First-principles data

[SevenNet-l3i5 (machine-learned potential)] HfIn4Sc3 (I4/mmm, #139): ΔH_f = -0.39 eV per atom
[r²SCAN] Al2Ru4TaTi (P4/mmm, #123): ΔH_f = -0.84 eV per atom
[BLYP] Ta2PtPd (Cmmm): ΔH_f = -0.45 eV per atom
[WC] AlCd2N4P (Pmn21, #31) (remark: doubtful: it includes the strain energy of another functional's geometry): ΔH_f = -0.46 eV per atom
[r²SCAN] KAgZn3SO3 (Cm): ΔH_f = -1.16 eV per atom
[LDA] BaGe6Pd2Sr (Amm2, #38): ΔH_f = -0.64 eV per atom
[r²SCAN] CdZn4S4Se (Imm2): ΔH_f = -0.92 eV per atom
[PET-MAD-S 1.6 (machine-learned potential)] AlCuSSe (I212121, #24): ΔH_f = -0.87 eV per atom
[r²SCAN] LaZn3In (I4mm): ΔH_f = -0.42 eV per atom
[MACE-MPA-0 (machine-learned potential)] Ti3TaAl4 (C2): ΔH_f = -0.31 eV per atom
[r2SCAN+rVV10] Ti2ZrVGe2 (P-4m2) (remark: doubtful: it includes the strain energy of another functional's geometry): ΔH_f = -0.54 eV per atom
[rev-vdW-DF2] F8HfZr3 (R3m, #160) (remark: doubtful: it includes the strain energy of another functional's geometry): ΔH_f = -2.91 eV per atom
[r²SCAN] AgCN (P6mm) (remark: doubtful: it includes the strain energy of another functional's geometry): ΔH_f = 0.41 eV per atom; vs experiment: AgCN (R3m): formation enthalpy 146 kJ/mol, or 0.5044 eV/atom (298 K, tabulated standard enthalpy)
[HSE06] MgZr4Cu (P4/mmm): ΔH_f = -0.06 eV per atom
[r²SCAN] SrAlInSnO6 (R3): ΔH_f = -2.44 eV per atom
[r²SCAN] CrIr6Ti (P4/mmm, #123): ΔH_f = -0.49 eV per atom
[PBEsol] Ir2MoTi3 (Cmmm, #65): ΔH_f = -0.74 eV per atom
[LDA] Ca4Pt (Pm-3m) (remark: doubtful: it includes the strain energy of another functional's geometry): ΔH_f = -0.41 eV per atom
[r²SCAN] MoIr3 (P63/mmc): ΔH_f = -0.35 eV per atom
[MACE-MPA-0 (machine-learned potential)] PtIrNi2Al4 (Pmm2): ΔH_f = -0.79 eV per atom
[r²SCAN] kesterite Ag2ZnGeS4 (I-4): ΔH_f = -0.50 eV per atom; vs experiment: Ag2ZnGeS4 (phase not stated): formation enthalpy -449.2 kJ/mol (298.15 K, from equilibrium with GeS, GeS2 and ZnS, extrapolated from about 500 K, EMF of galvanic cells)
[LAK] PdRh2Ti (P4/mmm, #123): ΔH_f = -0.55 eV per atom
[r²SCAN] Cu2ZnHfSe4 (I-42m): ΔH_f = -0.75 eV per atom
[GAM] MgZnGe (F-43m): ΔH_f = 0.33 eV per atom